Computed values

crystal, symmetry, system, functional, remark, result, measured
L12 Pd3Sn, Pm-3m, -2% biaxial strain in the (001) plane, PET-OMat-S (machine-learned potential), -, average volume per atom 16 A^3/atom, unstrained Pd3Sn (Pm-3m): volume 15.71 Å³/atom (diffraction)
ordered AgCl0.5I0.5, "P3m1, no. 156", +1.5% uniaxial strain along [11-20], DFT (LDA), -, calculated minimum vertical band gap 0.570 eV, -
Au4Ag2Cd3, C2/m, -1.6% biaxial strain in the (010) plane, r²SCAN+D3(BJ), -, calculated electronic band gap 0.0 eV, -
AuCl3 (gold(III) chloride), "P21/c, no. 14", -0.5% uniaxial strain along [100], HSEsol, -, calculated electronic band gap 2.5 eV, -
V3Cr3Ge2, R32, -, hybrid DFT (HSE06), without LO-TO splitting, top zone-centre optical mode 326 1/cm, -
ZnSr2N2O8, "C2/m, no. 12", -, hybrid DFT (HSE06), -, enthalpy of formation -1.3 eV/atom, -
AlPt7Ge2, "I4/mmm, no. 139", -, r²SCAN+rVV10, -, calculated electronic band gap 0.0 eV, -
Ba2BiBr, R-3m, -, DFT-PBEsol, -, θD^el 141.9 K, -
MnAu4Se4, "I-42m, no. 121", -, MACE-MPA-0 (machine-learned potential), -, average volume per atom 25 A^3/atom, -
C4H8N10O8, "P-1, no. 2", -0.8% biaxial strain in the (010) plane, DFT (LDA), doubtful, electron effective mass m* 4.52 m_0, -
Al2NiIr2CrTi2, "P-4m2, no. 115", on the lattice of Ti2CrIr2NiGa2, PBEsol+DMFT, -, calculated electronic band gap 0.0 eV, -
CuHfGeSi, "P4/nmm, no. 129", -, DFT (r2SCAN), -, calculated electronic band gap 0.0 eV, -
Ni5PtPdCo2, "P-1, no. 2", P-1 order with 0% unlike pairs, DFT (r2SCAN), -, enthalpy of formation 0.0 eV/atom, -
Ag12MoCr2, "I4/m, no. 87", -, DFT (LDA), -, electronic DOS in a window of about ±0.4 eV centered on the Fermi energy 0.574 states/eV per atom; spin polarization ratio near the Fermi energy 33.88 %; largest atomic spin magnetic moment 3.689 μ_B, -
VSi2C3, "P3m1, no. 156", at 6 GPa, DFT (r2SCAN), -, calculated electronic band gap 0.0 eV, -
IrFe3Si4, "R3, no. 146", -, DFT-PBEsol, -, stiffness matrix element C13 156.0 GPa; stiffness matrix element C33 418.9 GPa; stiffness matrix element C44 107.2 GPa; largest atomic spin magnetic moment 0.408 μ_B; Poisson's ratio (Voigt–Reuss–Hill average) 0.296; polycrystalline longitudinal sound velocity 6.681 km s⁻¹, -